1. Ti₂AlC MAX phase (P6₃/mmc): HSE06 C33 303.3 GPa, C44 126.0 GPa, νH 0.169, longitudinal wave velocity of the polycrystalline aggregate 8.940 km s⁻¹, transverse acoustic velocity vT in polycrystalline form 5.644 km s⁻¹, elastic Debye temperature θD 772.9 K; vs experimental value: Poisson's ratio = 0.19, longitudinal speed of sound = 8.53 km/s (by ultrasonic pulse echo, on a polycrystal), transverse speed of sound = 5400 m/s (211 MAX phase), Debye temperature = 732 K (211 MAX phase, from elastic constants)
2. NaKSe (Cmme), on the lattice of NaAgSe: WC DOS near EF (about ±0.2 eV) 0.168 states/eV per atom